PBEsol predicts that ordered Sn0.1Ge0.6Si0.3 (Cm, monoclinic) (uniaxial strain ∥ [100]: -1.2%) has a lattice parameter along the a axis of 13.15 angstrom, a unit-cell edge length b of 4.018 angstrom, a length of lattice vector c of 9.839 angstrom, a density ρ of 4.669 g/cc, a mean nearest-neighbour (NN) spacing of 2.415 angstrom and a distance from germanium to the closest atom in its first coordination shell of 2.377 angstrom.
PBEsol gives Si6Ge3CSn2 (P1) (+1% biaxial strain in the (010) plane) a lattice parameter along the a axis of 6.765 angstrom, a unit-cell edge length b of 6.705 angstrom, a length of lattice vector c of 6.793 angstrom, a density ρ of 4.230 g/cc, a mean nearest-neighbour (NN) spacing of 2.230 angstrom and a distance from carbon to the closest atom in its first coordination shell of 1.956 angstrom.
PBEsol predicts that Pb3Ti2SnO9 (Pm, monoclinic) has a lattice parameter along the a axis of 5.715 angstrom, a unit-cell edge length b of 3.959 angstrom, a length of lattice vector c of 8.904 angstrom, a density ρ of 8.408 g/cc, a mean nearest-neighbour (NN) spacing of 2.032 angstrom and an interaxial angle β in the conventional cell of 106.1 °.
PBE predicts that HfWTi2Si4 (Pm) has a lattice parameter along the a axis of 5.032 angstrom, a unit-cell edge length b of 3.712 angstrom, a length of lattice vector c of 6.535 angstrom, a density ρ of 7.759 g/cc, a mean nearest-neighbour (NN) spacing of 2.500 angstrom and an interaxial angle β in the conventional cell of 90.10 °.
r2SCAN predicts that ordered Pd2Ge0.5Si0.5 (Pmmn, orthorhombic) has a lattice parameter along the a axis of 4.341 angstrom, a unit-cell edge length b of 5.620 angstrom, a length of lattice vector c of 7.165 angstrom, a density ρ of 10.00 g/cc, a mean nearest-neighbour (NN) spacing of 2.487 angstrom and a distance from palladium to the closest atom in its first coordination shell of 2.391 angstrom.
PBEsol predicts that high quartz (SiO2) (uniaxial strain ∥ [1-100]: -1.5%) has a lattice parameter along the a axis of 5.031 angstrom, a length of lattice vector c of 5.610 angstrom, a density ρ of 2.413 g/cc, a mean nearest-neighbour (NN) spacing of 1.615 angstrom, a distance from silicon to the closest atom in its first coordination shell of 1.614 angstrom and a longest center-to-vertex distance in the Si coordination polyhedron of 1.617 angstrom. Measurements on unstrained SiO2 (high quartz (hexagonal), P6222) find a = 5.01, c = 5.47 Å (high-temperature form). Measurements on unstrained SiO2 (β-quartz, P6222) find a density of 2.53 g/cm³ (high-temperature form).
PBEsol gives cristobalite-type BAsO4 (under biaxial strain of +1% in the (110) plane) a lattice parameter along the a axis of 4.531 angstrom, a length of lattice vector c of 6.877 angstrom, a density ρ of 3.522 g/cc, a mean nearest-neighbour (NN) spacing of 1.514 angstrom, a distance from boron to the closest atom in its first coordination shell of 1.475 angstrom and a longest center-to-vertex distance in the B coordination polyhedron of 1.475 angstrom. In the lab, unstrained BAsO4 (I-4) shows a = 4.458, c = 6.796 Å. In the lab, unstrained BAsO4 (tetragonal, I-4) shows a density of 3.642 g/cm³ (calculated from X-ray cell).
PBEsol gives NbBGe2 (R3m, rhombohedral) (pressure: 15 GPa) a lattice parameter along the a axis of 3.088 angstrom, a length of lattice vector c of 19.84 angstrom, a density ρ of 7.568 g/cc, a mean nearest-neighbour (NN) spacing of 2.308 angstrom, a distance from boron to the closest atom in its first coordination shell of 2.156 angstrom and a longest center-to-vertex distance in the B coordination polyhedron of 2.234 angstrom.
r2SCAN gives Ti4NbN5 (C2/m, monoclinic) a lattice parameter along the a axis of 10.04 angstrom, a unit-cell edge length b of 3.017 angstrom, a length of lattice vector c of 7.423 angstrom, a density ρ of 6.019 g/cc, a mean nearest-neighbour (NN) spacing of 2.108 angstrom and an interaxial angle β in the conventional cell of 119.6 °.
PBEsol predicts that Sn2GeSiO8 (C2) (+0.75% biaxial strain in the (100) plane) has a lattice parameter along the a axis of 6.998 angstrom, a unit-cell edge length b of 7.080 angstrom, a length of lattice vector c of 7.726 angstrom, a density ρ of 4.044 g/cc, a mean nearest-neighbour (NN) spacing of 1.741 angstrom and a distance from oxygen to the closest atom in its first coordination shell of 1.639 angstrom.
PBE+U predicts that EuAg4C4 (P42/n, tetragonal) has a lattice parameter along the a axis of 8.586 angstrom and a length of lattice vector c of 4.239 angstrom.
PBEsol gives cubic spinel ZnGa2O4 (uniaxial strain ∥ [111]: +3%) a lattice parameter along the a axis of 8.388 angstrom, a density ρ of 6.056 g/cc, a mean nearest-neighbour (NN) spacing of 1.985 angstrom, a distance from oxygen to the closest atom in its first coordination shell of 1.976 angstrom, a longest center-to-vertex distance in the O coordination polyhedron of 2.011 angstrom and an average lateral strain of -0.755 %. Measurements on unstrained ZnGa2O4 (Fd-3m) find a density of 6.1544 g/cm³. Measurements on unstrained ZnGa2O4 (spinel, Fd-3m) find a = 8.37 Å.
PBE+U predicts that Ag2MnV3O10 (Pm) has a lattice parameter along the a axis of 5.177 angstrom, a unit-cell edge length b of 3.645 angstrom, a length of lattice vector c of 11.65 angstrom and an interaxial angle β in the conventional cell of 92.20 °.
PBE predicts that Ti5V2C2N5 (R3m, rhombohedral) (under biaxial strain of +1.5% in the (0001) plane) has a lattice parameter along the a axis of 3.042 angstrom, a length of lattice vector c of 50.71 angstrom, a density ρ of 5.338 g/cc, a mean nearest-neighbour (NN) spacing of 2.118 angstrom, a distance from nitrogen to the closest atom in its first coordination shell of 2.100 angstrom and a longest center-to-vertex distance in the N coordination polyhedron of 2.174 angstrom.
PBEsol gives NaH (Fm-3m, cubic) a lattice parameter along the a axis of 4.795 angstrom, a density ρ of 1.446 g/cc, a mean nearest-neighbour (NN) spacing of 2.397 angstrom, a distance from hydrogen to the closest atom in its first coordination shell of 2.397 angstrom and a longest center-to-vertex distance in the H coordination polyhedron of 2.397 angstrom. In the lab, NaH (Fm-3m) shows a = 4.88 Å (rock salt, X-ray diffraction) and a density of 1.39 g/cm³ (298 K).
PBE+U predicts that CsRb2NiF6 (R-3, rhombohedral) has a lattice parameter along the a axis of 6.757 angstrom and a length of lattice vector c of 15.39 angstrom.
PBEsol gives LaLuNi2O6 (Imm2) (spins ferromagnetic) a lattice parameter along the a axis of 5.274 angstrom, a unit-cell edge length b of 7.504 angstrom, a length of lattice vector c of 5.335 angstrom, a density ρ of 8.294 g/cc and a mean nearest-neighbour (NN) spacing of 1.987 angstrom.
PBEsol predicts that CuPt-ordered InP0.5As0.5 has a lattice parameter along the a axis of 4.229 angstrom, a length of lattice vector c of 20.74 angstrom, a density ρ of 5.202 g/cc and a mean nearest-neighbour (NN) spacing of 2.570 angstrom.
PBEsol predicts that WCu (R-3m, rhombohedral) has a lattice parameter along the a axis of 2.680 angstrom, a length of lattice vector c of 13.46 angstrom, a density ρ of 14.72 g/cc, a mean nearest-neighbour (NN) spacing of 2.680 angstrom and a shortest W nearest-neighbor distance of 2.680 angstrom.
PBEsol predicts that Cd4HgSe2Te3 (Imm2, orthorhombic) (under biaxial strain of -0.5% in the (100) plane) has a lattice parameter along the a axis of 4.525 angstrom, a unit-cell edge length b of 4.482 angstrom, a length of lattice vector c of 31.20 angstrom, a density ρ of 6.251 g/cc, a mean nearest-neighbour (NN) spacing of 2.726 angstrom and a distance from mercury to the closest atom in its first coordination shell of 2.799 angstrom.
r2SCAN gives Sn2Si3CGe4 (Imm2, orthorhombic) a lattice parameter along the a axis of 3.880 angstrom, a unit-cell edge length b of 3.938 angstrom, a length of lattice vector c of 27.99 angstrom, a density ρ of 4.847 g/cc, a mean nearest-neighbour (NN) spacing of 2.361 angstrom and a distance from carbon to the closest atom in its first coordination shell of 2.128 angstrom.
PBEsol gives rock-salt MgS (Fm-3m) a lattice parameter along the a axis of 5.178 angstrom, a density ρ of 2.696 g/cc, a mean nearest-neighbour (NN) spacing of 2.589 angstrom, a distance from sulfur to the closest atom in its first coordination shell of 2.589 angstrom and a longest center-to-vertex distance in the S coordination polyhedron of 2.589 angstrom. Experiment gives it a = 5.2 Å (298 K, X-ray powder diffraction) and a density of 2.68 g/cm³ (cubic, theoretical density).
r2SCAN gives AlGaB4N6 (Pm, monoclinic) (under biaxial strain of -2% in the (001) plane) a lattice parameter along the a axis of 4.687 angstrom, a unit-cell edge length b of 2.710 angstrom, a length of lattice vector c of 6.867 angstrom, a density ρ of 4.265 g/cc, a mean nearest-neighbour (NN) spacing of 1.587 angstrom and a distance from nitrogen to the closest atom in its first coordination shell of 1.502 angstrom.
PBEsol gives In4GaP3Sb2 (R3m, rhombohedral) (under biaxial strain of -0.75% in the (0001) plane) a lattice parameter along the a axis of 4.239 angstrom, a length of lattice vector c of 53.12 angstrom, a density ρ of 5.216 g/cc, a mean nearest-neighbour (NN) spacing of 2.571 angstrom, a distance from antimony to the closest atom in its first coordination shell of 2.643 angstrom and a longest center-to-vertex distance in the Sb coordination polyhedron of 2.810 angstrom.
PBE predicts that TiNb4C2N3 (R-3m, rhombohedral) (pressure: 5 GPa) has a lattice parameter along the a axis of 3.101 angstrom, a length of lattice vector c of 38.18 angstrom, a density ρ of 7.606 g/cc and a mean nearest-neighbour (NN) spacing of 2.187 angstrom.
PBEsol gives a 2D sheet of ordered Hf0.5Zr0.5Se2 a lattice parameter along the a axis of 3.729 angstrom, a unit-cell edge length b of 6.443 angstrom, a mean nearest-neighbour (NN) spacing of 2.660 angstrom, a vertical height h between the lowest and highest atoms of 3.155 angstrom, a distance from hafnium to the closest atom in its first coordination shell of 2.656 angstrom and a longest center-to-vertex distance in the Hf coordination polyhedron of 2.660 angstrom.
PBEsol gives ScCuS2 (P3m1, trigonal) a lattice parameter along the a axis of 3.702 angstrom, a length of lattice vector c of 5.917 angstrom, a density ρ of 4.081 g/cc and a mean nearest-neighbour (NN) spacing of 2.324 angstrom. As measured, it has a = 3.733, c = 6.098 Å (diffraction).
PBEsol gives anatase TiO2 (I41/amd) (+1% biaxial strain in the (001) plane) a lattice parameter along the a axis of 3.817 angstrom, a length of lattice vector c of 9.422 angstrom, a density ρ of 3.865 g/cc, a mean nearest-neighbour (NN) spacing of 1.946 angstrom, a distance from titanium to the closest atom in its first coordination shell of 1.946 angstrom and a longest center-to-vertex distance in the Ti coordination polyhedron of 1.975 angstrom. Measurements on unstrained TiO2 (anatase, I41/amd) find a = 3.784, c = 9.507 Å and a density of 3.893 g/cm³ (298 K, X-ray diffraction).
PBE gives Ga3NO3 (R-3m, rhombohedral) a lattice parameter along the a axis of 5.921 angstrom, a length of lattice vector c of 14.76 angstrom, a density ρ of 6.028 g/cc and a mean nearest-neighbour (NN) spacing of 1.942 angstrom.
PBEsol gives SnTi2O6 (C2, monoclinic) (under biaxial strain of +1% in the (001) plane) a lattice parameter along the a axis of 9.960 angstrom, a unit-cell edge length b of 5.613 angstrom, a length of lattice vector c of 6.170 angstrom, a density ρ of 2.989 g/cc, a mean nearest-neighbour (NN) spacing of 1.819 angstrom and a distance from titanium to the closest atom in its first coordination shell of 1.803 angstrom.
PBEsol gives ThCo2Ge2 (P4/nmm, tetragonal) (in the ferromagnetic phase) a lattice parameter along the a axis of 4.083 angstrom, a length of lattice vector c of 9.576 angstrom, a density ρ of 10.30 g/cc and a mean nearest-neighbour (NN) spacing of 2.512 angstrom.
PBE gives InAlO3 (R32, rhombohedral) (under biaxial strain of -0.75% in the (11-20) plane) a lattice parameter along the a axis of 5.219 angstrom, a length of lattice vector c of 13.66 angstrom, a density ρ of 5.830 g/cc, a mean nearest-neighbour (NN) spacing of 1.980 angstrom, a distance from aluminum to the closest atom in its first coordination shell of 1.925 angstrom and a longest center-to-vertex distance in the Al coordination polyhedron of 1.998 angstrom.